Simulation summary

DFT (r2SCAN) gives CaPtGa (Pnma) (+1% uniaxial strain along [100]) a N(E) within ~0.4 eV of E_F of 0.519 states/eV per atom, a strain energy E_s of 0.528 meV per atom and a uniaxial tensile stress (negative in compression) of 0.707 GPa.
DFT (PBEsol) gives Sc4InAlN6 (Cm) (remark: doubtful) an electron band mass of 0.49 m₀.
DFT (PBE) gives TlTi5Se8 (C2/m) (at 3 GPa) an atomic volume of 20 Å3/atom. As measured, TlTi5Se8 (C2/m) at ambient pressure has a volume of 21.22 Å³/atom (diffraction).
revPBE predicts that Ag2YInS4 (I-4) has an atomic volume of 27 Å3/atom.
DFT (PBEsol) gives A7 elemental antimony (-1% strain applied along the [11-20] axis) (remark: doubtful: the average over energy may be far from the value at the Fermi level itself, and can even change the other way) a N(E) within ~0.2 eV of E_F of 0.079 states/eV per atom.
DFT (r2SCAN) gives beta-Ag2Te (P21/c) a heat of formation of -0.1 eV atom⁻¹. In experiments on it, the formation enthalpy is -37.3 kJ/mol.
DFT (PBE) predicts that BaCaZr2O6 (P4/mmm) has a relative total energy (Imm2 phase taken as zero) of 51.03 meV per atom.
DFT (PBEsol) gives HfZr2TiO8 (I-4) (+3% biaxial strain in the (001) plane) an atomic volume of 11 Å3/atom.
GFN1-xTB (tight binding) gives PdNi3Si4 (Pm) (remark: doubtful: it relaxed to a cell whose proportions differ from the given one's by over 8%) an atomic volume of 14 Å3/atom.
DFT (LDA) predicts that YAl3O6 (C2/m) (-3.6% biaxial strain in the (001) plane, other dimensions held) has a calculated smallest direct gap of 5.075 eV.
DFT (LDA) predicts that lead zirconate titanate 50/50 (Pb2ZrTiO6) (P4/mmm) (under an applied pressure of 7.5 GPa) has an atomic volume of 12 Å3/atom.
DFT (PBEsol) gives Ta2CrN3 (P-62m) a N(E) within ~0.2 eV of E_F of 0.312 states/eV per atom, a spin polarisation in the vicinity of the Fermi level of 60.85 % and a largest local spin magnetic moment μ_spin of 1.616 μB.
PBEsol+D3 gives MgSnO2 (P4mm) an atomic volume of 17 Å3/atom.
hybrid DFT (HSE06) gives GeSn2S3Se3 (Cm) a calculated smallest direct gap of 1.362 eV.
HSE06@PBE gives Cs4RhAuC4 (P-3m1) a calculated energy band gap of 1.6 eV.
CHGNet 0.3.0 (machine-learned potential) predicts that CsCl-type LaHg (Pm-3m) (-1.5% (001) biaxial strain) has a strain energy E_s of 0.068 meV per atom and a mean in-plane stress σ_∥ (positive = tensile) of -0.100 GPa.
DFT (PBEsol) gives NiRu2Al3 (P-3m1) (remark: doubtful: it includes the strain energy of another functional's geometry) a heat of formation of -0.7 eV atom⁻¹.
PET-OMAD-S+D3(BJ) (machine-learned potential) gives WGeSi2O8 (Pm) an atomic volume of 9 Å3/atom.
hybrid DFT (HSE06) predicts that HfSnSe4 (P-3m1) has a calculated smallest direct gap of 1.644 eV.
hybrid DFT (HSE06) gives SnTiSi2O8 (Pmmm) (in the unit cell of SnGeSi2O8) a calculated smallest direct gap of 3.116 eV.
DFT (PBEsol) gives Ti3Ag (Pm-3m) (+2% (001) biaxial strain) (remark: doubtful: differences from other cells or methods may come from unequal k-meshes, smearings or other settings) a largest local spin magnetic moment μ_spin of 0.001 μB.
DFT (PBE) gives Ni2GaAs (Pmc21) (shear strain of +4.5% between the [010] and [001] directions) an average nearest-neighbor distance of 2.360 angstrom, a shortest Ga nearest-neighbour distance of 2.360 angstrom and a distance from Ga to its farthest first-shell neighbor of 2.603 angstrom.
DFT (PBEsol) predicts that AgLiO (P4/mmm) (remark: without LO-TO splitting) has a highest optical phonon frequency at Γ of 569 cm^-1.
rVV10 gives GeInSb3S7 (P3m1) a D_calc of 4.473 g/cm^3, an average nearest-neighbor distance of 2.706 angstrom, a unit-cell edge length a of 3.941 angstrom, a lattice constant c of 21.45 angstrom and an average distance from the In site to its 6 nearest neighbors of 2.727 angstrom.